DFT results

Ti4BN3 (Pm-3m) by PBEsol → average volume per atom 9.7 Å³/atom
orthorhombic SrCuO2, at 2.5 GPa by PBEsol → average volume per atom 13.6 Å³/atom
CaZnGe (Cmcm) by HSE06 → average volume per atom 22.0 Å³/atom
skippenite (Bi2Se2Te), at 6 GPa by r²SCAN+rVV10 → average volume per atom 27.6 Å³/atom [measured: Bi2Se2Te (R-3m) at ambient pressure: volume 29.43 Å³/atom (diffraction)]
half-Heusler HfPtGe, +1.2% uniaxial strain along [001] by r²SCAN → average volume per atom 19.3 Å³/atom
V2In (I4/mmm), -3% biaxial strain in the (001) plane by r²SCAN+SOC → average volume per atom 15.3 Å³/atom
GaAlNSb (Pmn2_1) by HSE06 → average volume per atom 18.9 Å³/atom
Sn3Si (P-4m2) by PET-MAD-S 1.6 (machine-learned potential) → average volume per atom 31.2 Å³/atom
ScZn2Ge (P4/mmm) by LDA → average volume per atom 15.3 Å³/atom
Pt5Ga (P2/m) by HSE06 → average volume per atom 15.0 Å³/atom
MgGa2As2O7 (R32) by HSE06 → average volume per atom 13.8 Å³/atom
MgLa2TiO6 (C2/m) by MACE-MPA-0+D3(BJ) (machine-learned potential) → average volume per atom 12.2 Å³/atom [measured: MgLa2TiO6 (P21/c): volume 12.10 Å³/atom (diffraction)]
SnAs3 (Pmm2) by vdW-DF3-opt2 → average volume per atom 23.2 Å³/atom
La3Zn2Ga (P4/mmm), -1.5% biaxial strain in the (100) plane by PBEsol → average volume per atom 25.0 Å³/atom
Tl2O6BrCl (R3m) by BEEF-vdW → average volume per atom 20.6 Å³/atom
CrB-type nickel monoboride, -4.5% uniaxial strain along [010] by TM → average volume per atom 7.7 Å³/atom [measured: unstrained NiB (Cmcm): volume 8.02 Å³/atom (diffraction)]